| Crystal | Space group | Theory | net spin moment [μ_B/atom] | measured |
|---|---|---|---|---|
| Ca2CrSbO6 | P21/m | r2SCAN+U | 0.00 | Ca2CrSbO6 (P21/c): saturation moment per atom 0.236 μB (powder, 5 K, magnetometry) |
| Ba2LaUS6 | P21/c | r2SCAN+rVV10 | 0.00 | - |
| KBaOsO<sub>4</sub> | I4mm | r²SCAN | 0.00 | - |
| Co2Zn2B | P4/mbm | r²SCAN | 0.00 | - |
| FePO4 | P63mc | r2SCAN+U | 0.00 | - |
| Ti<sub>2</sub>MoGa<sub>3</sub> | Cmmm | r²SCAN | 0.00 | - |
| C<sub>20</sub>H<sub>16</sub>CoN<sub>6</sub>O<sub>10</sub> | P-1 | r2SCAN+rVV10 | 0.06 | - |
| Co<sub>2</sub>CuSi<sub>2</sub> | P4/mbm | r²SCAN | 0.00 | - |
| CoZn<sub>4</sub> | I4/mmm | r²SCAN | 0.00 | - |
| Mn<sub>3</sub>NiPd<sub>4</sub> | Fmmm | r²SCAN | 0.00 | - |
| Co2Ge2ScY | P-3m1 | r²SCAN | 0.35 | - |
| double perovskite Ba2CoMoO6 | - | r2SCAN+U | 0.00 | - |
| HfFeCoIn | F-43m | r²SCAN | 0.00 | - |
| WFe<sub>2</sub> | Fd-3m | r²SCAN | 1.66 | - |
| Pu<sub>3</sub>Pb | Pm-3m | r²SCAN | 4.54 | - |
| NbV<sub>2</sub>Sb | P4<sub>2</sub>/mmc | r²SCAN | 0.00 | - |
| Na<sub>2</sub>BaUF<sub>8</sub> | P1 | r2SCAN+U | 0.17 | - |
| Sr<sub>2</sub>CoPtN | P4/mmm | r²SCAN | 0.00 | - |
| TlMoH<sub>2</sub>Cl<sub>8</sub> | P-1 | r2SCAN+U+rVV10 | 0.08 | - |
| Nb<sub>12</sub>NiIn<sub>3</sub> | Pmmm | r²SCAN | 0.00 | - |
| Cr<sub>3</sub>Rh<sub>2</sub>Ir<sub>3</sub> | Immm | r²SCAN | 0.28 | - |
| BaCrF<sub>6</sub> | C2/m | r2SCAN+U | 0.25 | - |
| Sr2FeTaO6 | Fm-3m | r2SCAN+U | 0.00 | - |
| Mg2Ru5SiB2 | P4/mbm | r²SCAN | 0.00 | - |